Calculated properties

MnFeGa4O8 [F-43m] by PBEsol (remark: not the ground state; doubtful) -> DOS near EF (about ±0.4 eV) 0.208 states/eV per atom, spin polarization around the Fermi energy -95.45 %
RuNi3Si8 [C2/m] by PET-OMat-S (machine-learned potential) -> minimum optical phonon frequency ω_min at the Γ point (imaginary modes negative) 89.57 cm^-1
silver indium oxide [R-3m] by PBE -> theoretical density 7.643 g cm⁻³, average nearest-neighbour interatomic distance 2.321 angstrom, a 3.292 angstrom, unit-cell edge length c 17.69 angstrom, Ag-site bond length averaged over the 6 nearest neighbours 2.613 angstrom [experiment: a = 3.277, c = 18.887 Å (3-layer polytype, powder XRD)]
w-boron nitride [P63mc], +2% equibiaxial strain in (0001) by HSEsol -> calculated minimum vertical band gap 9.481 eV [experiment: BN (hexagonal (layered), P63/mmc): smallest direct gap 6.42 eV (film, 300 K, photocurrent excitation spectroscopy)]
Se3Cl2 [P21/c], under uniaxial strain of +1.2% in the [100] direction by PBE+D3(BJ) (remark: doubtful) -> conduction-band effective mass 1.01 m_e
ScGaZnO4 [R3m] by GW (G0W0@PBE) -> calculated energy band gap 4.24 eV
NiZnSn2 [P-3m1] by PBEsol -> minimum optical phonon frequency ω_min at the Γ point (imaginary modes negative) 120.0 cm^-1
Zn2HfSnO6 [R3], +0.8% equibiaxial strain in (10-10) by HSE06@PBE -> calculated minimum vertical band gap 4.215 eV